First-principles data

| crystal | symmetry | case | functional | remark | result | measured |
|---|---|---|---|---|---|---|
| In3Al3As2N3Sb | Cm, No. 8 | - | PET-OMAD-S (machine-learned potential) | - | elastic Debye temperature θD 317.9 K | - |
| Sc3InN4 (scandium indium nitride) | I4/mmm, No. 139 | at 3 GPa | WC | - | calculated energy band gap 0.53 eV | - |
| Hf-Nb-Ga compound Hf2NbGa | P4/mmm, No. 123 | - | PBEsol | - | bulk modulus B 130 GPa | - |
| La-Ni-Ag compound LaNi4Ag | F-43m, No. 216 | - | PET-OMat-S (machine-learned potential) | - | polycrystalline longitudinal elastic wave velocity vl 4.484 km s⁻¹; aggregate shear-wave velocity VS 2.216 km s⁻¹; elastic Debye temperature θD 299.9 K | - |
| ZrIr2Ga | I4/mmm | - | PET-OMat-S (machine-learned potential) | - | elastic stiffness coefficient c44 82.49 GPa; Poisson's ratio (Voigt–Reuss–Hill average) 0.338; polycrystalline longitudinal elastic wave velocity vl 4.648 km s⁻¹; aggregate shear-wave velocity VS 2.298 km s⁻¹; elastic Debye temperature θD 304.1 K | - |
| Mg6In2C (magnesium indium carbide) | P4/mmm, No. 123 | - | MACE-MPA-0 (machine-learned potential) | - | elastic stiffness coefficient c44 27.58 GPa; Poisson's ratio (Voigt–Reuss–Hill average) 0.260; polycrystalline longitudinal elastic wave velocity vl 4.762 km s⁻¹; aggregate shear-wave velocity VS 2.712 km s⁻¹; elastic Debye temperature θD 329.8 K | - |
| SrSi4O9 | C2, No. 5 | - | PBEsol | - | heat of formation -2.91 eV per atom | - |
| Al6P5As | C222, No. 21 | +0.8% uniaxial strain along [010] | PBEsol | - | calculated Eg (direct) 1.372 eV | - |
| Sc2HfO5 (scandium hafnium oxide) | Cmcm, No. 63 | - | PET-MAD-S 1.6 (machine-learned potential) | without LO-TO splitting | maximum zone-center phonon frequency (no LO-TO splitting) 740 1/cm | - |
| platinum monosilicide (PtSi) | C2/m, No. 12 | - | r²SCAN | - | near-Fermi-level density of states (DOS, window half-width ≈ 0.2 eV) 0.277 states/eV per atom; average electron speed at the Fermi level 11.12 10⁵ m/s; arithmetic mean of the Voigt and Reuss shear moduli 34.19 GPa; E_VRH 96.21 GPa; Poisson's ratio (Voigt–Reuss–Hill average) 0.407; polycrystalline longitudinal elastic wave velocity vl 4.364 km s⁻¹ | - |
| rhombohedral lanthanum aluminum oxide | - | - | SG4 | - | lowest optical-branch frequency at the BZ center (negative for an imaginary mode) 22.58 1/cm; orientationally averaged electronic relative permittivity εr,∞ 4.784; orientationally averaged refractive index in the long-wavelength limit 2.187; extraordinary minus ordinary refractive index -0.018 | electronic permittivity = 4.51 (perovskite, single crystal, FTIR reflectivity with factorized TO-LO fit), refractive index = 2 (at 1240 nm, spectroscopic ellipsometry) |
| CdZn2S2Te | Imm2, No. 44 | on the lattice of MgZn2S2Te | HSE06 | - | calculated energy band gap 1.60 eV | - |
| Mo3SnS7Te | P3m1 | -0.5% uniaxial strain along [1-100] | r2SCAN+D3(BJ) | - | lowest optical-branch frequency at the BZ center (negative for an imaginary mode) 16.22 1/cm | - |
| ScNaTe2 (scandium sodium telluride) | P-42_1m, No. 113 | - | LDA | - | lowest optical-branch frequency at the BZ center (negative for an imaginary mode) -60.67 1/cm | - |
| Ta-Mo compound Ta5Mo3 | P4/mmm, No. 123 | - | MACE-MPA-0 (machine-learned potential) | - | bulk modulus B 251 GPa | - |
| Sr2NaO2Br | R-3m, No. 166 | - | r2SCAN+D4 | doubtful: it includes the strain energy of another functional's geometry | heat of formation -2.43 eV per atom | - |